First-principles data

Calculations on cubic CsRbKIrBr₆ (space group F-43m) with r2SCAN yield an average electron effective mass of 0.65 m_0. With MACE-MPA-0 (machine-learned potential), we obtain for triclinic LiAgCdSiSe₃Te (space group P1) a minimum optical phonon frequency ω_min at the Γ point (imaginary modes negative) of 37.24 cm-1. With r2SCAN, we obtain for LaLuCu2O2Te2 (space group P4mm) a static dielectric constant ε0 of 20.9. Calculations on tetragonal Ta₂Ti₂GeSi (space group P4mm) with r2SCAN yield an electron-phonon resistivity at 300 K of 19.2 μΩ-cm. With SevenNet-0 (machine-learned potential), we obtain for monoclinic potassium thallium tantalum oxide (KTl₂TaO₄) (space group Cm) a Hill shear modulus of 5.66 GPa, a polycrystalline Young's modulus (Hill) of 15.50 GPa, a Poisson's ratio νH in the Hill approximation of 0.371, a longitudinal wave velocity of the polycrystalline aggregate of 2.062 km s⁻¹, a speed of sound (shear waves, polycrystal) of 0.935 km s⁻¹ and an elastic-constant Debye temperature TD of 111.6 K. With r2SCAN, we obtain for rhombohedral barium chromium fluoride (BaCrF₆) (space group R-3m) (at 12 GPa) a volume per atom of 12.1 Å3/atom. In experiments on BaCrF6 (R-3m) at ambient pressure, the volume is 13.83 Å³/atom (diffraction). With HSE06, we obtain for orthorhombic Ni-Cu-Al compound Ni₂CuAl₃ (space group Cmmm) (remark: without LO-TO splitting) an ω_max(Γ) of 338 cm-1. With GAM, we obtain for Ag6InSn (space group Fm-3m) an electronic DOS in a window of about ±0.2 eV centered on the Fermi energy of 0.314 states/eV per atom. With SOGGA, we obtain for Hf₂InC MAX phase (space group P6₃/mmc) a volume per atom of 17.1 Å3/atom. Calculations on YRuIrSi2 (space group I-4m2) with HSE06 yield an electronic DOS in a window of about ±0.2 eV centered on the Fermi energy of 0.260 states/eV per atom. With LDA, we obtain for AlN (space group F-43m) a volume per atom of 10.2 Å3/atom. Measurements on AlN (P63mc) find a volume of 10.43 Å³/atom (diffraction). With PBEsol, we obtain for CoPt4 (space group I4/m) a volume per atom of 14.3 Å3/atom. With r2SCAN+rVV10, we obtain for Pb3SnS4 (space group Amm2) a volume per atom of 25.3 Å3/atom. With vdW-DF3-opt2, we obtain for tetragonal V-Ru-Zn compound VRu₂Zn (space group P4/mmm) a calculated band gap Eg of 0.00 eV. With LDA, we obtain for RuPt2Cd (space group P4/mmm) a calculated band gap Eg of 0.00 eV. Calculations on rhombohedral vanadium indium oxide (VInO₂) (space group R-3m) with HSE06 yield a formation energy from the elements of -2.01 eV/atom. Calculations on hexagonal yttrium palladium phosphide (YPdP) (space group P6₃/mmc) (on the lattice of LaPdP) with PBEsol (remark: without LO-TO splitting) yield an ω_max(Γ) of 259 cm-1. Calculations on rhombohedral tin selenide (Sn₂Se₃) (space group R-3m) with HSE06 (remark: doubtful: it includes the strain energy of another functional's geometry) yield a formation energy from the elements of -0.35 eV/atom. With r2SCAN, we obtain for rhombohedral MgZn₃SeTe₃ (space group R3m) a minimum optical phonon frequency ω_min at the Γ point (imaginary modes negative) of 33.41 cm-1. Calculations on trigonal hafnium zirconium carbide (HfZrC) (space group P3m1) with PBEsol yield an electron-phonon resistivity at 300 K of 24.0 μΩ-cm. With HSE06, we obtain for Sc8Zr2ZnHg (space group I4/mmm) a volume per atom of 23.4 Å3/atom. Calculations on tetragonal Ca-Mg-Au compound CaMgAu₂ (space group P4/mmm) with HSE03 yield a calculated band gap Eg of 0.00 eV. With PET-MAD-S 1.6 (machine-learned potential), we obtain for orthorhombic CdBe₄S₂Se₃ (space group Imm2) (remark: without LO-TO splitting) an ω_max(Γ) of 596 cm-1. With r2SCAN+D3(BJ), we obtain for CdI2-type TiTe₂ (+3% shear strain between [1-100] and [0001]) an electronic DOS in a window of about ±0.2 eV centered on the Fermi energy of 0.427 states/eV per atom, a mean Fermi velocity ⟨vF⟩ of 4.003 10⁵ m/s, an E(ε) − E(0) of 1.166 meV per atom and a shear component of the stress tensor of 0.463 GPa. With LDA, we obtain for K3RbS2 (space group P-4m2) (at 0.5 GPa) a calculated band gap Eg of 2.14 eV. With PBEsol+DMFT, we obtain for MnCo2Al3 (space group P4/mmm) a largest paramagnetic-state d-shell local moment at long times of 1.992 Bohr magnetons and a maximum short-time (τ = 0) d-shell moment of 2.586 Bohr magnetons. With PET-MAD-S 1.6 (machine-learned potential), we obtain for monoclinic Sn₂GeSiO₈ (space group C2/m) a minimum optical phonon frequency ω_min at the Γ point (imaginary modes negative) of 131.9 cm-1, a direction-averaged lattice contribution to the thermal conductivity at room temperature of 24.46 W/(m K) and an average lattice thermal conductivity of the isotopically pure crystal at room temperature of 25.36 W/(m K). Calculations on trigonal manganese hafnium nitride (MnHfN₂) (space group P3m1) with r2SCAN+rVV10 (remark: doubtful: a missing or small moment may come from starting with too little spin, or none) yield a formation energy from the elements of -1.02 eV/atom. With LDA, we obtain for orthorhombic Ba₂Sr₂SbBr₅ (space group Immm) (remark: doubtful: it includes the strain energy of another functional's geometry) an E_mix (ref. Sr₄SbBr₅ and Ba₄SbBr₅, both C2/m) of -25.45 meV per atom. With r2SCAN, we obtain for monoclinic Li₂CaLa₃Co₃Cu₃ (space group C2) (remark: doubtful: the cell and its end members may not have kept one structure) an E_mix (ref. CaLaCoCu and LiLaCoCu, both Amm2) of 1.753 meV per atom. Calculations on tetragonal AgCuHgGeSe₄ (space group I-4) (-1% biaxial strain in the (100) plane) with PET-MAD-S 1.6+D3(BJ) (machine-learned potential) yield an E(ε) − E(0) of 0.677 meV per atom and an average in-plane normal stress (+ tensile, − compressive) of -0.463 GPa. With PBEsol, we obtain for Cs3RbNa2As2 (space group P3m1) (remark: without LO-TO splitting) an ω_max(Γ) of 147 cm-1.